Computed values

formula, space group, functional, remark, result, expt.
rock-salt MnO, Fm-3m, PBEsol, not the ground state, volume 10 Å³ per atom, volume 10.98 Å³/atom (diffraction)
CuPt-ordered Ga2PAs, R3m, PW91, -, lowest optical phonon at the zone centre (negative if imaginary) 68.20 cm⁻¹, -